| Formula | Space group | Theory | Volume [Å³/atom] | expt. |
|---|---|---|---|---|
| CaIn2P2 | R-3m | DFT-PBEsol | 24.2 | CaIn2P2 (P63/mmc): volume = 24.39 Å³/atom (90 K, diffraction) |